DFT results

TaGe (P2_13) by linear response in r²SCAN → electron-phonon interaction constant λ 0.33
CdSbAs (C2) by r²SCAN+rVV10 → V/N 27.9 Å³/atom
LiTiO2 (Fd-3m) by r²SCAN → D_calc 4.00 g/cc, energy above the lowest-energy combination of other phases 38 meV per atom, cohesive energy E_c 5.82 eV/atom, total density of states (TDOS) at E_F 0.42 per eV per atom; vs experimental value: LiTiO2 (Fm-3m): density 3.8 g/cm³ (powder, cubic, disordered Li and Ti)
BaRuB (P4/nmm) by r²SCAN → bulk modulus B 34 GPa
KZnP (P6_3/mmc), (11-24) slab by r²SCAN → surface energy per unit area 0.52 J m-2
Ti2VMo2 (R-3m) by r²SCAN+rVV10 → hyperbolic bandwidth 0.00 eV, C*_ab 2, L* colour parameter 81, a* (+ red, − green) -1, CIELAB b* 2, lowest plasma energy ħω_p over all polarisations 4.36 eV
Sc2ZnGe2 (P4/mbm) by r²SCAN → total magnetic moment per atom 0.00 Bohr magnetons per atom
alpha-tin(II) selenide, gap: HSE06, wavelength: 589, thickness: 500 by r²SCAN+rVV10 with independent particles and HSE06's gap → polarization anisotropy of the absorption onset 0.23 eV, absorption coefficient at 589 nm 32.50 per μm, photovoltaic efficiency limit for an absorber thickness of 500 nm 22.8 %, IPA optical dielectric constant 14.75; vs experimental value: electronic permittivity 16 (single crystal, along c, 295 K, far-infrared reflectance)
La2ON (R-3m) by PBEsol → total magnetic moment per atom 0.00 Bohr magnetons per atom
Hf3Rh (Cmcm) by r²SCAN → spin polarization of the current (negative for minority spin) 0.00 %, lowest Drude plasma frequency in any crystal direction 2.47 eV, maximum directional plasma frequency ω_p,max 3.26 eV, ρλ figure of merit 15.8 10⁻¹⁶ Ω m², ρ × λ (best axis) 12.5 10⁻¹⁶ Ω m², ρλ along the worst axis 18.9 10⁻¹⁶ Ω m²
CaBi4O9 (Cmc2_1) by HSE06 → total magnetic moment per atom 0.00 Bohr magnetons per atom
Y5N4 (P-3m1), gap: HSE06, wavelength: 365, period: 100, width: 30, height: 150 by Meep, on r²SCAN → polarization extinction ratio (PER) of the wire grid at 365 nm 13.1 dB, pass-axis transmittance of the wire grid at 365 nm 74 %
La6CoSn2 (Amm2) by r²SCAN → max. atomic moment 1.57 Bohr magnetons, magnetic polarization J 0.00 T, modulus of the electron spin polarization P(E_F) 0.00 %, E(lowest non-FM order) − E(FM) -7 meV per magnetic atom
CaLaMnTaO6 (Pc) by r²SCAN+U → V/N 12.8 Å³/atom
Cu2MgGeSeS3 (Cm) by TASK → computed difference between the minimum direct gap and the fundamental gap with the TASK functional 0.00 eV
high-temperature clinoenstatite (magnesium metasilicate) by r²SCAN → r2SCAN electronic dielectric constant 2.68; vs experimental value: MgSiO3 (Pbca): electronic permittivity 2.69 (along b, 60 K, polarised infrared reflectance)
Y3Rh4Hg (R-3m), (0001) surface by r²SCAN → surface energy per unit area 1.44 J m-2
YFeCo3B (P6/mmm) by r²SCAN → formation energy per atom -0.25 eV/atom
Ag2HgSiSe4 (I-42m) by Boltzmann equation in r²SCAN → mean relative phonon linewidth at 300 K (BTE, r2SCAN) 12.23 %
Ag11V6O26 (P-1) by r²SCAN+U → V/N 13.8 Å³/atom
CaCrTeO6 (P-31c) by r²SCAN → elastic shear modulus 55 GPa, Young's modulus 142 GPa
YOs2SiC (Cmcm) by r²SCAN → total magnetic moment per atom 0.00 Bohr magnetons per atom
CaMgF4 (C2/c) by r²SCAN → r2SCAN-BTE phonon thermal conductivity at 300 K, maximised over all directions 4.94 W m⁻¹ K⁻¹
Gd3Co3Ga (Cmcm) by r²SCAN+DMFT at 600 K with a fixed double counting → sensitivity of the electrical resistivity to a factor-of-ten decrease in the assumed scattering rate 63 %
La3YO6 (Ia-3), temperature: 300 by Boltzmann equation in the hybrid HSE06 → mean phonon thermal conductivity at 300 K from Boltzmann transport with the HSE06 hybrid functional 6.23 W m⁻¹ K⁻¹, κ_L along the lowest-κ_L direction (HSE06, 300 K) 6.23 W m⁻¹ K⁻¹, κ_L anisotropy (max/min) at 300 K from the HSE06 phonon BTE 1.00, phonon ⟨Γ/ω⟩ at 300 K (HSE06, BTE) 2.28 %, relative weight of the Wigner coherence term in κ_lat at 300 K (BTE with the HSE06 hybrid functional) 10.15 %
Ag6(TeO6)(O2) (R-3) by HSE06 → computed lowest direct bandgap 0.71 eV
Tb6As5 (C2/m) by r²SCAN → electrical resistivity due to phonon scattering at 300 K along the least resistive direction 25.01 μΩ·cm
ZnPtO3 (R-3) by r²SCAN → formation energy per atom -1.01 eV/atom
Ca4RhIn (P2_1/m), no spin by r²SCAN → V/N 29.4 Å³/atom
Y4GeS3 (R-3m) by r²SCAN → elastic shear modulus 53 GPa, Young's modulus 131 GPa
Hf4GaC2 (P6_3/mmc) by r²SCAN → V/N 16.2 Å³/atom
Mg2AlCr3S8 (R-3m) by Boltzmann equation in the hybrid HSE06 (remark: without scattering by spins) → κ_L anisotropy (max/min) at 300 K from the HSE06 phonon BTE 1.10, min. principal κ_L (300 K, BTE, HSE06) 18.14 W m⁻¹ K⁻¹, κ_l,avg (HSE06, T = 300 K) 19.3 W m⁻¹ K⁻¹